[DFT (PBEsol)] monoclinic Rb2KF3 [C2/c, #15]: GH = 15.41 GPa, polycrystalline Young's modulus (Hill) = 39.45 GPa, highest zone-center phonon frequency of the computed cell = 247.8 cm-1, mixing energy relative to KF and RbF in the Fm-3m structure = 5.560 meV per atom, Poisson's ratio (Voigt–Reuss–Hill average) = 0.280, polycrystalline longitudinal elastic wave velocity vl = 3.783 km/s
[r2SCAN meta-GGA] cubic SiGe7 [P-43m, #215]: GH = 57.33 GPa, polycrystalline Young's modulus (Hill) = 136.9 GPa, mixing energy relative to Si and Ge in the Fd-3m structure = 5.237 meV per atom, Poisson's ratio (Voigt–Reuss–Hill average) = 0.194, theoretical Vickers hardness (Hv, empirical model) = 8.657 GPa, polycrystalline longitudinal elastic wave velocity vl = 5.515 km/s
[PET-MAD-S 1.6+D3(BJ) (machine-learned potential)] Al4P3As [I212121]: GH = 45.83 GPa, polycrystalline Young's modulus (Hill) = 115.1 GPa, highest zone-center phonon frequency of the computed cell = 467.8 cm-1
[PET-OMAD-S (machine-learned potential)] monoclinic Ga4Al2SbAs5 [Cm, #8]: GH = 35.55 GPa, polycrystalline Young's modulus (Hill) = 89.35 GPa, highest zone-center phonon frequency of the computed cell = 361.5 cm-1, mixing energy relative to Ga2AlSb3 and Ga2AlAs3 in the Cm structure = 11.84 meV per atom
[r2SCAN meta-GGA] chalcopyrite BeGeAs2: GH = 58.15 GPa, polycrystalline Young's modulus (Hill) = 139.7 GPa, elastic stiffness c11 = 134.9 GPa, elastic stiffness c12 = 50.25 GPa, elastic stiffness c13 = 48.43 GPa, elastic stiffness c33 = 138.1 GPa
[PET-OMat-S (machine-learned potential)] rhombohedral Mn2SeTe [R3m, #160] (remark: not the ground state): GH = 11.22 GPa, polycrystalline Young's modulus (Hill) = 30.44 GPa, elastic stiffness c11 = 52.89 GPa, elastic stiffness c12 = 26.57 GPa, elastic stiffness c13 = 25.04 GPa, elastic stiffness c33 = 58.53 GPa
[PET-OMat-S+D3(BJ) (machine-learned potential)] tetragonal InGa4AsP4 [I-4, #82]: GH = 42.30 GPa, polycrystalline Young's modulus (Hill) = 106.8 GPa, elastic stiffness c11 = 122.1 GPa, elastic stiffness c12 = 46.17 GPa, elastic stiffness c13 = 56.42 GPa, elastic stiffness c33 = 112.8 GPa
[DFT (PBEsol)] tetragonal Si3GeSn2 [I-4m2, #119]: GH = 42.54 GPa, polycrystalline Young's modulus (Hill) = 105.4 GPa, elastic stiffness c11 = 129.8 GPa, elastic stiffness c12 = 24.53 GPa, elastic stiffness c13 = 46.81 GPa
[MACE-MPA-0 (machine-learned potential)] monoclinic MnFe2Co2Ni7 [P2/m, #10]: GH = 99.01 GPa, polycrystalline Young's modulus (Hill) = 253.7 GPa, highest zone-center phonon frequency of the computed cell = 265.9 cm-1, mixing energy relative to Mn3Co2Ni7 and Fe3Co2Ni7 in the P2/m structure = 4.284 meV per atom, Poisson's ratio (Voigt–Reuss–Hill average) = 0.281, polycrystalline longitudinal elastic wave velocity vl = 6.170 km/s
[MACE-MPA-0 (machine-learned potential)] orthorhombic SrCaZnN2 [Cmcm, #63]: GH = 35.43 GPa, polycrystalline Young's modulus (Hill) = 91.21 GPa, highest zone-center phonon frequency of the computed cell = 660.4 cm-1, mixing energy relative to Ca2ZnN2 and Sr2ZnN2 in the I4/mmm structure = 27.78 meV per atom, Poisson's ratio (Voigt–Reuss–Hill average) = 0.287, polycrystalline longitudinal elastic wave velocity vl = 5.381 km/s
[SevenNet-l3i5 (machine-learned potential)] β-Ge3N4 [P6_3/m, #176]: GH = 72.70 GPa, polycrystalline Young's modulus (Hill) = 190.3 GPa, elastic stiffness c11 = 262.3 GPa, elastic stiffness c12 = 136.6 GPa, elastic stiffness c13 = 85.37 GPa, elastic stiffness c33 = 359.2 GPa; vs experiment: Ge3N4 (Fd-3m): shear modulus 188 GPa (laser ultrasonics)
[MACE-MPA-0 (machine-learned potential)] rhombohedral Sc4InN5 [R-3m, #166]: GH = 127.4 GPa, polycrystalline Young's modulus (Hill) = 310.3 GPa, elastic stiffness c11 = 391.4 GPa, elastic stiffness c12 = 104.0 GPa, elastic stiffness c13 = 82.13 GPa, elastic stiffness c33 = 337.3 GPa
[MACE-MPA-0 (machine-learned potential)] tetragonal NaLuO2 [I4_1/amd, #141]: GH = 65.84 GPa, polycrystalline Young's modulus (Hill) = 162.3 GPa, elastic stiffness c11 = 222.7 GPa, elastic stiffness c12 = 99.33 GPa, elastic stiffness c13 = 57.64 GPa, elastic stiffness c33 = 110.6 GPa
[SevenNet-l3i5 (machine-learned potential)] orthorhombic YCo2Ni2B [C222, #21]: GH = 54.31 GPa, polycrystalline Young's modulus (Hill) = 146.6 GPa, highest zone-center phonon frequency of the computed cell = 593.1 cm-1, mixing energy relative to YNi4B and YCo4B in the P6/mmm structure = 19.66 meV per atom, Poisson's ratio (Voigt–Reuss–Hill average) = 0.349, polycrystalline longitudinal elastic wave velocity vl = 5.596 km/s
[DFT (PBE)] hafnon (HfSiO4): GH = 106.4 GPa, polycrystalline Young's modulus (Hill) = 274.5 GPa, elastic stiffness c11 = 406.8 GPa, elastic stiffness c12 = 64.02 GPa, elastic stiffness c13 = 144.9 GPa, elastic stiffness c33 = 464.8 GPa; vs experiment: Young's modulus 297 GPa (powder, nanoindentation)
[r2SCAN meta-GGA] monoclinic Sc3InGa2N6 [Cm, #8]: GH = 115.3 GPa, polycrystalline Young's modulus (Hill) = 292.4 GPa, highest zone-center phonon frequency of the computed cell = 676.4 cm-1, Poisson's ratio (Voigt–Reuss–Hill average) = 0.268, polycrystalline longitudinal elastic wave velocity vl = 7.801 km/s, shear sound speed (polycrystalline) = 4.389 km/s
[MACE-MPA-0+D3(BJ) (machine-learned potential)] monoclinic CaMgO4 [P2_1/c, #14]: GH = 40.91 GPa, polycrystalline Young's modulus (Hill) = 109.7 GPa
[Stillinger-Weber (force field)] tetragonal Zn2CdHgSe4 [P-42m, #111]: GH = 25.67 GPa, polycrystalline Young's modulus (Hill) = 67.23 GPa, highest zone-center phonon frequency of the computed cell = 311.9 cm-1, mixing energy relative to Zn3CdSe4 and CdHg3Se4 in the P-43m structure = 8.174 meV per atom, Poisson's ratio (Voigt–Reuss–Hill average) = 0.309, polycrystalline longitudinal elastic wave velocity vl = 3.857 km/s
[PBE+D3(BJ)] Cd2AsI [P3m1] (remark: doubtful): GH = 5.26 GPa, polycrystalline Young's modulus (Hill) = 14.84 GPa, elastic stiffness c11 = 51.03 GPa, elastic stiffness c12 = 42.42 GPa, elastic stiffness c13 = 10.14 GPa, elastic stiffness c33 = 36.77 GPa
[MACE-MPA-0 (machine-learned potential)] Ga4AsP3 [P-43m]: GH = 42.57 GPa, polycrystalline Young's modulus (Hill) = 108.2 GPa, mixing energy relative to GaAs and GaP in the F-43m structure = 4.200 meV per atom, Poisson's ratio (Voigt–Reuss–Hill average) = 0.272, theoretical Vickers hardness (Hv, empirical model) = 6.428 GPa, polycrystalline longitudinal elastic wave velocity vl = 5.615 km/s
[DFT (PBEsol)] face-centered cubic Y (remark: doubtful): GH = 24.73 GPa, Poisson's ratio (Voigt–Reuss–Hill average) = 0.252, polycrystalline longitudinal elastic wave velocity vl = 3.944 km/s, shear sound speed (polycrystalline) = 2.272 km/s, θD from the mean sound velocity = 239.6 K; vs experiment: Y (P63/mmc): transverse speed of sound 2.38 km/s (293 K); Y (hcp, P63/mmc): shear modulus 25.8 GPa, Poisson's ratio 0.265 (production-grade metal); Y (α, P63/mmc): longitudinal speed of sound 4280 m/s, Debye temperature 250 K (from elastic constants, sound velocity)
[GFN1-xTB (tight binding)] tetragonal SnSiGe2 [P-4m2, #115]: GH = 27.28 GPa, polycrystalline Young's modulus (Hill) = 72.73 GPa, mixing energy relative to SiGe and SnGe in the F-43m structure = -32.10 meV per atom, Poisson's ratio (Voigt–Reuss–Hill average) = 0.333, polycrystalline longitudinal elastic wave velocity vl = 4.761 km/s, shear sound speed (polycrystalline) = 2.383 km/s
[DFT (PBE)] trigonal PbAs2O6 [P-31m, #162]: GH = 54.49 GPa, polycrystalline Young's modulus (Hill) = 140.7 GPa, elastic stiffness c11 = 251.9 GPa, elastic stiffness c12 = 101.0 GPa, elastic stiffness c13 = 57.21 GPa, elastic stiffness c33 = 138.4 GPa
[SevenNet-l3i5 (machine-learned potential)] orthorhombic Ti2TaNbNi4Al8 [Fmm2, #42]: GH = 27.89 GPa, polycrystalline Young's modulus (Hill) = 77.60 GPa, highest zone-center phonon frequency of the computed cell = 383.6 cm-1, mixing energy relative to TiTaNi2Al4 and TiNbNi2Al4 in the Pmm2 structure = -0.988 meV per atom